| Compound | Symmetry | Case | Functional | Remark | Result | measured |
|---|---|---|---|---|---|---|
| KRuO3 | R-3 | +1.5% biaxial strain in the (0001) plane | DFT-LDA | doubtful: the average over energy may be far from the value at the Fermi level itself, and can even change the other way | DOS within ~0.2 eV of EF 0.498 states/eV per atom | - |
| Hf1 P2 Rh2 | P-3m1 | - | rMS-RPBEl | - | heat of formation -0.94 eV per atom | - |
| Hf1 W2 | P63/mmc | - | GGA-PBEsol | - | volume 17.9 Å3/atom | Hf1 W2 (Fd-3m): volume 18.08 Å³/atom (diffraction) |
| rutile VO2 | P42/mnm | +1.12% shear strain between [110] and [001] | r²SCAN | - | average nearest-neighbor distance 1.906 angstrom; minimum first-shell distance around V 1.903 angstrom; longest V bond length in the first coordination shell 1.928 angstrom | - |
| α-Ta2C | P-3m1 | - | WC | - | DOS within ~0.2 eV of EF 0.240 states/eV per atom; average Fermi velocity 4.475 10⁵ m/s | - |
| C6H7N3OS | P21/c | P = 1 GPa | HSE06+D3 | - | computed E_gap 3.32 eV | - |
| C6H7FO3 | P1 | - | r²SCAN+D3(BJ) | - | computed E_gap 5.47 eV | - |
| gallium(II) oxide | Imm2 | - | HSE | - | K0 88 GPa | - |
| CuAlTe2 | Pm | - | r²SCAN+D3(BJ) | - | heat of formation -0.34 eV per atom | - |
| Ti2Co8Zn3InGa2 | I4/mmm | - | r²SCAN | - | D_calc 8.725 g/cm3; average nearest-neighbor distance 2.475 angstrom; a-axis lattice constant 5.754 angstrom; lattice parameter c 11.70 angstrom; mean distance d_avg of the 14 nearest atoms from the Co site 2.672 angstrom | - |
| Cu1 K1 Mg1 O2 | P2/c | - | HSE | - | computed E_gap 2.82 eV | - |
| Nb6Ti7 | R-3m | - | HSE | doubtful: it relaxed to a cell whose proportions differ from the given one's by over 8% | computed E_gap 0.00 eV | - |